Computed values

formula & space group & case & functional & remark & result & measured \\
\hline
Y3Sc2InN6 & P3m1 & - & PET-MAD-S 1.6 (machine-learned potential) & - & lowest optical phonon at the zone centre (negative if imaginary) 77.84 cm⁻¹ & - \\
alpha-tantalum metal & - & - & PBEsol & - & volume 17.7 Å³/atom & volume = 18.06 Å³/atom (diffraction) \\
Bi3SbTe6 & - & 2D form, in-plane εxx = εyy = +1.5% & PBEsol & - & ionization energy 5.32 eV & - \\
ZnHfP2 & R3m, No. 160 & pressure: 1 GPa & PBEsol & - & calculated smallest direct gap 1.417 eV & - \\
ordered CsCl0.5Br0.5 & P4/mmm, No. 123 & - & MACE-MPA-0 (machine-learned potential) & - & volume 39.6 Å³/atom & - \\
ScCu2GaO4 & P312 & -1.5% biaxial strain in the (0001) plane & PBEsol & - & volume 11.5 Å³/atom & - \\
CuAu-I Al0.5In0.5As & - & - & HSE06@PBE & - & calculated band gap 1.40 eV & - \\
WTiO4 & Cmmm, No. 65 & shear strain of +2.25% between the [100] and [010] directions & PET-OMat-S (machine-learned potential) & doubtful: it relaxed to a cell whose proportions differ from the given one's by over 8% & energy relative to the unstrained cell 0.729 meV/atom; shear stress 0.894 GPa & - \\